DFT results

With DFT-PBEsol, we obtain for MnCu5Ge2 [Amm2] (remark: not the ground state) a V/N of 12.4 Å³/atom. Calculations on TiTa8 [I4/mmm] with PET-MAD-S 1.6 (machine-learned potential) yield a V/N of 18.0 Å³/atom. With PET-OMat-S+D3(BJ) (machine-learned potential), we obtain for K3VO4 [I-42m] a V/N of 20.3 Å³/atom. In the lab, K3VO4 (I-42m) shows a volume of 17.82 Å³/atom (diffraction). With DFT-PBEsol, we obtain for HfPdSi2 [Pmc21] a V/N of 15.8 Å³/atom. With PET-OMAD-S (machine-learned potential), we obtain for BaZnGe [P63/mmc] a V/N of 26.7 Å³/atom. Experimentally, it has a volume of 27.68 Å³/atom (diffraction). With SevenNet-l3i5 (machine-learned potential), we obtain for tetragonal hafnia a V/N of 11.3 Å³/atom. When HfO2 (P21/c) is measured, the volume is 11.53 Å³/atom (diffraction). Calculations on YSeO3F [P21/m] with DFT-PBEsol yield a V/N of 16.5 Å³/atom. Calculations on SrPt2In2 [P21/m] with DFT-r2SCAN yield a V/N of 23.4 Å³/atom.